* D022 VPt3 (space group #139), ferromagnetic: DFT (PBEsol) magnetic moment 0.12 μB/atom [measured: VPt3 (I4/mmm): saturation moment per atom 0.025 μB (4.2 K, high-field magnetization to 150 kOe)]
* orthorhombic HfZrCr6N8 (space group #69): r2SCAN meta-GGA (remark: not the ground state) magnetic moment 1.08 μB/atom
* orthorhombic VCo2 (space group #71): DFT (PBEsol) magnetic moment 0.43 μB/atom
* tetragonal Mn2GeSe4 (space group #121), -1.6% strain applied along the [001] axis: DFT-LDA magnetic moment 0.00 μB/atom